First-principles data

hexagonal Sm$_6$MoTe$_2$ in P$\bar{6}$2m by the Hubbard-I limit (on PBEsol, with multiplets scaled to measurement) -> position of the empty 4f level relative to E$_F$ 0.73 eV, lanthanide valence in the Hubbard-I approximation 3